Computed values

PBE+U run on Be2V2GeO7 [P-421m] finished: largest atomic spin magnetic moment = 1.890 μ_B
DFT (PBEsol) run on SnSiO4 [P2] (remark: doubtful) finished: directionally averaged hole effective mass (harmonic mean) = 3.200 m0
DFT-LDA run on Zn7S6Se [Imm2] finished: conduction-band effective mass = 0.16 m0
DFT (PBEsol) run on HgFeAl4Se8 [F-43m], on the lattice of HgFeAl4S8 finished: average distance from each atom to its closest neighbor = 2.370 Å, average distance from the Se site to its 4 nearest neighbors = 2.416 Å
DFT (PBEsol) run on Nb6InPb [Pm-3], -3% (001) biaxial strain finished: ρ = 10.24 g cm⁻³, average distance from each atom to its closest neighbor = 2.618 Å, smallest first-neighbour distance of indium = 2.884 Å, longest In bond length in the first coordination shell = 2.982 Å, (001) out-of-plane strain = 3.199 %
PET-OMat-S (machine-learned potential) run on orthorhombic Li2NiO2 finished: V/N = 9.8 Å³/atom [experimental value: volume = 9.39 Å³/atom (diffraction)]
DFT (r2SCAN) run on Na2H8AsPO10 [Pm] finished: V/N = 9.8 Å³/atom
DFT (PBEsol) run on fluorite CaF2, +2.4% (001) biaxial strain finished: low-frequency dielectric constant = 9.0 [experimental value: unstrained CaF2 (Fm-3m): static permittivity = 6.92 (single crystal, at about 100 Hz)]